When Ti3ZrNb2N6 (No. 156) (pressure: 12 GPa) is calculated with DFT (PBE), the atomic volume is 10.0 Å3/atom.

We ran r2SCAN meta-GGA on WVS4 (P-6m2) and found that its N(E) within ~0.2 eV of E_F is 0.095 states/eV per atom, its degree of spin polarisation around E_F is -52.17 % and its maximum local spin moment is 0.965 μ_B.

When ordered Ge0.25Si0.75 (No. 156) ((0001) in-plane biaxial strain of -2.4%) is calculated with GFN1-xTB (tight binding) (remark: doubtful: the gap is so narrow that the bands may be inverted), the hole effective mass (harmonic mean over directions) is 0.330 m_e.

We ran DFT (PBEsol) on Zr2NbO6 (No. 71) and found that its atomic volume is 10.6 Å3/atom.

We ran DFT (PBEsol) on NiCu2 (No. 225) and found that its ΔE_f is 0.50 eV per atom.

When MoVS4 (No. 187) is calculated with PBE+D3(BJ), the net magnetization is 0.13 Bohr magnetons per atom.

We ran PET-MAD-S 1.6 (machine-learned potential) on CsCl-type CsI (No. 221) and found that its atomic volume is 48.7 Å3/atom. In experiments on it, the volume is 47.62 Å³/atom (diffraction).

When MgZnO2 (Cm) (+1.5% uniaxial strain along [010]) is calculated with r²SCAN+rVV10, the electron effective mass m* is 0.29 m_e.

When K6MnO4 (No. 186) is calculated with r2SCAN meta-GGA, the net magnetization is 0.45 Bohr magnetons per atom.

We ran DFT (PBE) on Pt3NiGeSi3 (Pm) (at 12 GPa) and found that its cell parameter a is 5.478 Å, its lattice constant b is 3.498 Å, its lattice constant c is 5.878 Å, its density is 11.81 g/cm3, its mean nearest-neighbor separation is 2.364 Å and its minimum first-shell distance around Ge is 2.398 Å.

When ordered Sc0.5Al0.5N (No. 8) (-1.5% [001] uniaxial strain) is calculated with r2SCAN meta-GGA, the cell parameter a is 5.879 Å, the lattice constant b is 10.13 Å, the lattice constant c is 4.854 Å, the density is 3.445 g/cm3, the mean nearest-neighbor separation is 1.935 Å and the minimum first-shell distance around Sc is 2.057 Å.

When fluorite-type SiO2 (No. 225) is calculated with BLYP, the computed lowest direct bandgap is 2.131 eV. In the lab, SiO2 (P42/mnm) shows an optical gap of 8.75 eV (single crystal, 290 K, optical absorption threshold).